Calculated properties

- ordered ZnTe₀.₅Se₀.₅ (P-4m2, #115), (100) biaxial strain, ε = -1%: DFT (PBE) (remark: doubtful) mean electronic dielectric constant ε∞ 8.339
- ordered AlSe₀.₅S₀.₅ (P-6m2, #187), (0001) plane strained biaxially by -2.25%, remaining dimensions unchanged: PET-OMAD-S+D3(BJ) (machine-learned potential) lowest Γ-point phonon frequency excluding acoustic modes (imaginary reported as negative) 34.05 cm^-1
- Fe₂Co₃PtNi₂ (Pmmm, #47): DFT (PBEsol) largest Ni–ligand distance in the first coordination shell 2.553 Å
- Hf₃SnO₈ (P-4m2, #115): HSE06@PBE theoretical band gap Eg 4.2 eV
- Pr2CuS4 (I4/mmm), at 1 GPa: DFT (PBEsol) average volume per atom 20 Å3/atom
- ScAl₂BN₄ (P3m1, #156): DFT (PBE) directional harmonic mean hole mass ⟨1/mh*⟩⁻¹ 1.025 m_0
- ScVZn₂ (P4/mmm, #123), sheared by +1.2% between the [100] and [001] axes: DFT-LDA average DOS within approximately ±0.2 eV of the Fermi level 1.011 states/eV per atom, Fermi velocity averaged over the Fermi surface 1.919 10⁵ m/s, spin polarisation near the Fermi level -1.62 %, maximum atom-resolved spin moment 1.137 Bohr magnetons
- C (Fd-3m, #227): AM05 average volume per atom 6 Å3/atom [lab value: volume 5.67 Å³/atom (313 K, diffraction)]